Calculated properties

| Crystal | Symmetry | Case | Functional | Result | experimental value |
|---|---|---|---|---|---|
| hexagonal Au1 Ge1 Lu1 | P6$_3$mc | [11$\bar{2}$0] axis strained uniaxially by +0.75% | DFT-PBE | average volume per atom 20.5 Å³ per atom | unstrained Au1 Ge1 Lu1 (P63mc): volume 19.68 Å³/atom (diffraction) |
| Bi1 In3 Se3 Te3 | - | 2D sheet | DFT-r2SCAN | conduction-band effective mass 0.52 mₑ | - |
| 3R-WS$_2$ | - | [11$\bar{2}$0] axis strained uniaxially by +1.6% | GFN1-xTB (tight binding) | average volume per atom 17.1 Å³ per atom | unstrained WS2 (R3m): volume 17.74 Å³/atom (diffraction) |
| hexagonal Hf1 N2 Nb1 | P$\bar{6}$m2 | biaxially strained by +1% in the (0001) plane | PET-OMat-S (machine-learned potential) | strain energy 3.941 meV/atom; mean in-plane stress σ$_∥$ (positive = tensile) 5.508 GPa | - |
| hexagonal As1 Bi2 In2 Lu1 | P$\bar{6}$m2 | at 0.5 GPa | PET-MAD-S 1.6 (machine-learned potential) | average volume per atom 35.4 Å³ per atom | - |
| Ga1 Se1 | - | 2D sheet, at the lattice parameters of GaS | HSE06@PBE | calculated E$_g$^dir 3.714 eV | - |
| anatase TiO2 | I41/amd | -2.25% uniaxial strain along [001] | GFN1-xTB (tight binding) | average volume per atom 10.1 Å³ per atom | unstrained TiO2 (I41/amd): volume 11.17 Å³/atom (diffraction) |
| monoclinic O8 Sb2 V3 | P2$_1$/c | - | PBE+U | average volume per atom 15.4 Å³ per atom | - |